Computed values

| compound | space group | system | functional | remark | result | measured |
|---|---|---|---|---|---|---|
| Ga3Al3P4As2 | Pmm2 | - | HSE03 | - | theoretical largest gap near E$_{F}$ 1.860 eV; theoretical energy separation between the highest filled and lowest empty states 1.860 eV | - |
| SnGeSi$_{2}$O$_{8}$ | Cmm2 | - | HSE06@PBE | - | theoretical largest gap near E$_{F}$ 3.984 eV; theoretical energy separation between the highest filled and lowest empty states 3.984 eV | - |
| GeSi7 | R3m | Sb substituting for Ge, 1 in 4 | LDA | - | theoretical largest gap near E$_{F}$ 0.342 eV; theoretical energy separation between the highest filled and lowest empty states 0.000 eV | - |
| In3GaSe3S | P3m1 | neutral Ga vacancy, 32-atom cell | PBEsol+D3(BJ) | doubtful: the moment doesn't fit the electron count, so bands are partly filled on this k-mesh | theoretical largest gap near E$_{F}$ 0.227 eV; theoretical energy separation between the highest filled and lowest empty states 0.000 eV | - |
| InGaAl2O6 | R3 | Sn substituting for Ga, 1 in 4 | r²SCAN | - | theoretical largest gap near E$_{F}$ 2.975 eV; theoretical energy separation between the highest filled and lowest empty states 0.000 eV | - |
| ScIn2AlO6 | R3 | neutral Sc-on-In antisite (site 1 of 2), 40-atom cell | HSE | - | theoretical largest gap near E$_{F}$ 4.696 eV; theoretical energy separation between the highest filled and lowest empty states 4.696 eV | - |
| Ga$_{2}$Te$_{5}$ | I4/m | neutral hydrogen interstitial, 28-site supercell | PBE+D3 | - | theoretical largest gap near E$_{F}$ 0.958 eV; theoretical energy separation between the highest filled and lowest empty states 0.000 eV | Ga2Te5 (I4/m): smallest direct gap = 1.36 eV (film, optical absorption corrected for scattering) |
| Ta3SbO10 | Pm | Ti substituting for Ta (site 3 of 3), 1 in 6 | r2SCAN0 | - | theoretical largest gap near E$_{F}$ 2.350 eV; net μ$_{spin}$ per cell 1 μB; max. atomic spin moment m$_{s}$ 0.469 μB | - |
| wurtzite AlAs | P63mc | Sn substituting for As, 1 in 18 | HSEsol | - | theoretical largest gap near E$_{F}$ 1.380 eV; theoretical energy separation between the highest filled and lowest empty states 0.160 eV; max. atomic spin moment m$_{s}$ 0.291 μB | undoped AlAs (F-43m): band gap = 2.17 eV (298 K) |
| HfZr$_{2}$TiO$_{8}$ | Pm | - | GGA-PBEsol | - | theoretical largest gap near E$_{F}$ 2.591 eV; theoretical energy separation between the highest filled and lowest empty states 2.591 eV | - |
| SiGe | Imm2 | substitutional sulfur impurity at the germanium site, 1 out of 16 | HSE03 | - | theoretical largest gap near E$_{F}$ 0.467 eV; theoretical energy separation between the highest filled and lowest empty states 0.467 eV | Si0.5Ge0.5 (alloy, amorphous): optical gap = 1.45 eV (film, hydrogenated a-Si,Ge:H, about 50 at.% Ge, glow discharge, Tauc plot) |
| WMoO$_{6}$ | P4mm | neutral missing molybdenum atom, 32-site supercell | GGA-PBEsol | - | theoretical largest gap near E$_{F}$ 0.570 eV; theoretical energy separation between the highest filled and lowest empty states 0.000 eV | - |
| RbKSn$_{2}$O$_{3}$ | R$\bar{3}$m | neutral potassium-on-rubidium antisite defect, biaxially strained by +1% in the (0001) plane (ordered-cell indices), supercell of 28 atoms | GGA-PBEsol | - | theoretical largest gap near E$_{F}$ 1.006 eV; theoretical energy separation between the highest filled and lowest empty states 1.006 eV | - |
| Cu$_{2}$InAlO$_{4}$ | P$\bar{3}$m1 | neutral missing oxygen atom (next to 1 Cu), 32-site supercell | GGA-PBEsol | - | theoretical largest gap near E$_{F}$ 1.406 eV; theoretical energy separation between the highest filled and lowest empty states 1.406 eV | - |
| Sb$_{4}$S$_{3}$Te$_{3}$ | - | substitutional bromine impurity at the tellurium site (site 1 of 3) in a sheet, 1 out of 6 | HSE | - | theoretical largest gap near E$_{F}$ 1.000 eV; theoretical energy separation between the highest filled and lowest empty states 0.000 eV | - |
| Y$_{2}$ScAlO$_{6}$ | R3 | neutral missing yttrium atom (site 2 of 2), 40-site supercell | HSE | - | theoretical largest gap near E$_{F}$ 4.780 eV; theoretical energy separation between the highest filled and lowest empty states 1.072 eV; net μ$_{spin}$ per cell 3 μB; max. atomic spin moment m$_{s}$ 0.674 μB | - |
| Cd$_{2}$HgS$_{3}$ | Imm2 | substitutional indium impurity at the cadmium site, (001)-oriented, in-plane biaxial strain of -0.75%, 1 of 10 sites doped | LDA | - | theoretical largest gap near E$_{F}$ 0.252 eV; theoretical energy separation between the highest filled and lowest empty states 0.000 eV | - |
| Sb$_{6}$SeTe$_{8}$ | Cm | neutral missing tellurium atom (site 4 of 5), 30-site supercell | HSE06+D3(BJ) | - | theoretical largest gap near E$_{F}$ 0.496 eV; theoretical energy separation between the highest filled and lowest empty states 0.496 eV | - |
| MgZn$_{3}$O$_{4}$ | P$\bar{4}$m2 | substitutional phosphorus impurity at the oxygen site (next to 4 Zn), 1 out of 16 | B3LYP | - | theoretical largest gap near E$_{F}$ 0.724 eV; theoretical energy separation between the highest filled and lowest empty states 0.000 eV; max. atomic spin moment m$_{s}$ 0.289 μB | Mg0.25Zn0.75O (alloy, wurtzite, P63mc): band gap = 3.8 eV (film, 300 K, optical absorption) |
| Mg$_{2}$SiO$_{4}$ | Fd$\bar{3}$m | substitutional copper impurity at the magnesium site, 1 out of 16 | r2SCANh | - | theoretical largest gap near E$_{F}$ 3.962 eV; theoretical energy separation between the highest filled and lowest empty states 0.000 eV; net μ$_{spin}$ per cell 1 μB; max. atomic spin moment m$_{s}$ 0.665 μB | undoped Mg2SiO4 (Pnma): optical gap = 8.4 eV (optical absorption and reflectivity) |
| LiAlO2 | P41212 | neutral O vacancy, 32-atom cell | HSE06@PBE | - | theoretical largest gap near E$_{F}$ 4.612 eV; theoretical energy separation between the highest filled and lowest empty states 4.612 eV | - |
| 2H-AgGaO$_{2}$ | - | - | HSE | - | theoretical largest gap near E$_{F}$ 1.958 eV; theoretical energy separation between the highest filled and lowest empty states 1.958 eV | AgGaO2 (α, R-3m): band gap = 2.4 eV |
| Bi$_{3}$Sb$_{3}$Se$_{4}$Te$_{5}$ | P1 | neutral selenium self-interstitial, 30-site supercell | MS2 | - | theoretical largest gap near E$_{F}$ 0.320 eV; theoretical energy separation between the highest filled and lowest empty states 0.320 eV | - |
| BaTiO$_{3}$ | Cmm2 | (110) biaxial strain, ε$_{∥}$ = +2.4% | HSE03 | - | theoretical largest gap near E$_{F}$ 2.991 eV; theoretical energy separation between the highest filled and lowest empty states 2.991 eV | unstrained BaTiO3 (tetragonal, P4mm): band gap = 3.3 eV |
| Al$_{3}$P$_{2}$As | Imm2 | neutral missing aluminum atom (next to 2 As and 2 P), 30-site supercell | GGA-PBEsol | - | theoretical largest gap near E$_{F}$ 0.910 eV; theoretical energy separation between the highest filled and lowest empty states 0.000 eV | - |
| SnO$_{2}$ | P4$_{2}$/nmc | - | PBE0@PBE | - | theoretical largest gap near E$_{F}$ 2.845 eV; theoretical energy separation between the highest filled and lowest empty states 2.845 eV | SnO2 (rutile, P42/mnm): band gap = 3.5 eV |
| InGaAlN$_{3}$ | Imm2 | - | GGA-PBEsol | - | theoretical largest gap near E$_{F}$ 1.146 eV; theoretical energy separation between the highest filled and lowest empty states 1.146 eV | - |
| K3Li3PAs | R3m | - | GGA-PBE | - | theoretical largest gap near E$_{F}$ 1.148 eV; theoretical energy separation between the highest filled and lowest empty states 1.148 eV | - |
| GaBP$_{2}$ | R3m | neutral gallium-on-boron antisite defect, 28-site supercell | PBEsol+D3 | doubtful | theoretical largest gap near E$_{F}$ 0.529 eV; theoretical energy separation between the highest filled and lowest empty states 0.529 eV | - |
| SiGe$_{5}$C$_{6}$ | P31m | substitutional phosphorus impurity at the carbon site (site 2 of 3), 1 out of 18 | GGA-PBEsol | - | theoretical largest gap near E$_{F}$ 1.948 eV; theoretical energy separation between the highest filled and lowest empty states 0.000 eV | - |
| Hf2ZrS3Se3 | - | neutral Se vacancy (next to 1 Hf and 2 Zr) in a sheet, 27-atom cell | GGA-PBEsol | - | theoretical largest gap near E$_{F}$ 0.930 eV; theoretical energy separation between the highest filled and lowest empty states 0.000 eV | - |
| HfSiO4 | I41/amd | N substituting for O, 1 in 24 | GGA-PBE | - | theoretical largest gap near E$_{F}$ 3.841 eV; theoretical energy separation between the highest filled and lowest empty states 0.715 eV | undoped HfSiO4 (amorphous): band gap = 6.0 eV |